Calculated properties

[rVV10] β-SrCN2 [R-3m]: average volume per atom = 17 Å3/atom [expt.: volume = 17.12 Å³/atom (293 K, diffraction)]
[DFT (PBEsol)] spinel cadmium chromium sulfide: average volume per atom = 19 Å3/atom [expt.: volume = 19.05 Å³/atom (diffraction)]
[HSEsol] tetragonal manganese germanium diarsenide (MnGeAs2) [I-42d]: average volume per atom = 23 Å3/atom
[r2SCAN0] lacunar spinel GaV4Se8 [F-43m]: average volume per atom = 22 Å3/atom [expt.: volume = 20.02 Å³/atom (diffraction)]